GGA-PBEsol predicts that orthorhombic NiCoSi4 in Pmmn has a volume of 12.6 Å3/atom.

CHGNet 0.3.0 (machine-learned potential) predicts that orthorhombic CuAl3W10Ti2 in Fmm2 has a volume of 15.7 Å3/atom.

r²SCAN gives mixed-valence perovskite AuCsBr3 a volume of 34.9 Å3/atom.

PET-OMAD-S (machine-learned potential) predicts that NiSbSn in R-3m (-0.5% biaxial strain in the (0001) plane) has a volume of 20.5 Å3/atom.

r²SCAN gives Zr3Rh in Pm-3n a volume of 19.9 Å3/atom.

r2SCAN+D3(BJ) predicts that trigonal In2TeSe in P3m1 (P3m1 ordering, 17% unlike pairs) has a volume of 32.7 Å3/atom.

MACE-MPA-0 (machine-learned potential) predicts that ZrSn2O6 in P-31m has a volume of 12.7 Å3/atom.

PET-MAD-S 1.6+D3(BJ) (machine-learned potential) gives monoclinic AlIn3P2Sb2 in Cm a volume of 28.1 Å3/atom.

r²SCAN predicts that tetragonal Cu3Zn4 in I4/mmm has a volume of 12.7 Å3/atom.

r²SCAN gives orthorhombic CrCu2SiSe4 in Pmn2_1 a volume of 21.5 Å3/atom.

r²SCAN gives orthorhombic Ge3Sn2SeTe4 in Imm2 (biaxially strained by +2% in the (001) plane) a volume of 29.8 Å3/atom.

GGA-PBEsol predicts that MgPd6Al in P4/mmm has a volume of 14.6 Å3/atom.

LAK gives trigonal BeHg2Te3 in P-3m1 a volume of 27.4 Å3/atom.

LAK gives TaNb2VN4 in Pmm2 (at 9 GPa) a volume of 10.3 Å3/atom.

r2SCAN+rVV10 predicts that monoclinic TiLa4AsTe2 in P2/m has a volume of 32.6 Å3/atom.

GFN1-xTB (tight binding) predicts that rhombohedral MoNbSe4 in R3m (under 1.5 GPa) has a volume of 18.2 Å3/atom.

r2SCAN+D3(BJ) gives rhombohedral Te2Se in R3m (biaxially strained by +1.2% in the (0001) plane) a volume of 31.2 Å3/atom.

WC predicts that YS2 in C2/m has a volume of 22.1 Å3/atom.

rev-vdW-DF2 gives orthorhombic MoNb2TaS8 in Pmm2 (uniaxial strain ∥ [100]: +0.5%) a volume of 19.1 Å3/atom.

GGA-PBEsol predicts that triclinic Hg2CdMgSe4 in P-1 (biaxially strained by +1.2% in the (010) plane) has a volume of 25.6 Å3/atom.

GGA-PBEsol predicts that Föppl-structure LiO (uniaxial strain ∥ [1-100]: +0.75%) has a volume of 8.0 Å3/atom. Measurements on unstrained LiO (P63/mmc) find a volume of 8.37 Å³/atom (diffraction).

GGA-PBEsol predicts that rhombohedral FeK2Se2O6 in R-3m has a volume of 14.8 Å3/atom.

r²SCAN gives tetragonal GaCo4 in I4/m (remark: doubtful) a volume of 11.4 Å3/atom.

r2SCAN+rVV10 predicts that rhombohedral SnSeHBr in R3m has a volume of 19.9 Å3/atom.

GGA-PBEsol gives tetragonal Fe3RuTi4 in I4/mmm (biaxially strained by -1.5% in the (001) plane) a volume of 12.6 Å3/atom.

r2SCAN+SOC gives tetragonal Au2TaNb2 in I4/mmm a volume of 17.6 Å3/atom.

r2SCAN-L gives cubic InAuPdZr in F-43m (biaxially strained by -2% in the (111) plane) a volume of 18.5 Å3/atom.

vdW-DF3-opt1 gives rhombohedral Al5In2As6Sb in R3m (uniaxial strain ∥ [1-100]: +1.5%) a volume of 25.5 Å3/atom.

GGA-PBEsol gives tetragonal Ga5Ni2Pt2Ru in P4mm (under 6 GPa) a volume of 12.9 Å3/atom.

r²SCAN gives cubic InAu6Ba2 in Fm-3m a volume of 25.4 Å3/atom.

rVV10 predicts that triclinic C20H16Br2 in P-1 (biaxially strained by -1.5% in the (001) plane) has a volume of 10.0 Å3/atom. Experimentally, unstrained C20H16Br2 (P-1) has a volume of 10.60 Å³/atom (133 K, diffraction).

SevenNet-0 (machine-learned potential) predicts that monoclinic Sn3Zn3Se4Te2 in C2/m has a volume of 25.9 Å3/atom.